First-principles data

Within GW (G₀W₀@PBE), KInClBr (space group P4mm) is found to have a calculated E_g^dir of 4.306 eV.
monoclinic Ba2TeSeO6 (space group Pm) was studied in PBE0@PBE, where its calculated E_g^dir equals 5.190 eV.
Within PBEsol, orthorhombic GeSiO4 (space group Cmmm) (on the lattice of HfSiO4) is found to have a calculated E_g^dir of 1.243 eV.
In the lab, LaScO3 (Pnma) shows a band gap of 6.0 eV (onset of optical conductivity). Within PBE0, hexagonal LaScO3 (space group P63/mmc) is found to have a calculated E_g^dir of 5.787 eV.
orthorhombic Sr2ScTaO6 (space group Amm2) (+3.6% shear strain between [001] and [100]) was studied in mBJ (remark: doubtful: the cell may not be fully relaxed), where its calculated E_g^dir equals 2.802 eV.
As measured, unstrained ZrO2 (monoclinic, P21/c) has a smallest direct gap of 5.3 eV (electron energy loss spectroscopy). rutile-type ZrO2 (space group P42/mnm) (-0.5% biaxial strain in the (001) plane) was studied in HSE06@PBE, where its calculated E_g^dir equals 5.630 eV.
A two-dimensional crystal of MgPbO2 was studied in PBE0@PBE, where its calculated E_g^dir equals 5.068 eV.
cubic LiZnF3 (space group Pm-3m) was studied in PBE, where its calculated E_g^dir equals 1.236 eV.
trigonal MgCdZnO3 (space group P3m1) (-3% biaxial strain in the (0001) plane) was studied in HSE06@PBE, where its calculated E_g^dir equals 2.748 eV.
Measurements on unstrained BaZrO3 (cubic perovskite, Pm-3m) find a smallest direct gap of 5.3 eV (Γ-Γ). Within PBE0, cubic BaZrO3 (-0.75% biaxial strain in the (001) plane) is found to have a calculated E_g^dir of 5.709 eV.
monoclinic Cd4S3Se (space group Cm) (at 4 GPa) was studied in HSE06@PBE, where its calculated E_g^dir equals 1.894 eV.
tetragonal KSrBr3 (space group P4/mbm) was studied in HSE06@PBE, where its calculated E_g^dir equals 5.047 eV.
orthorhombic Sr3BaHF7 (space group Amm2) was studied in revPBE+D3(BJ), where its calculated E_g^dir equals 5.188 eV.
tetragonal Pb3S2Se (space group I4/mmm) (+1.5% uniaxial strain along [001]) was studied in PBE, where its calculated E_g^dir equals 0.412 eV.
orthorhombic Y2Sc5InN8 (space group C222) was studied in HSE06, where its calculated E_g^dir equals 1.524 eV.
Measurements on unstrained SiO2 (P42/mnm) find an optical gap of 8.75 eV (single crystal, 290 K, optical absorption threshold). α-quartz SiO2 (space group P3221) (-1.2% biaxial strain in the (10-10) plane) was studied in mBJ, where its calculated E_g^dir equals 8.316 eV.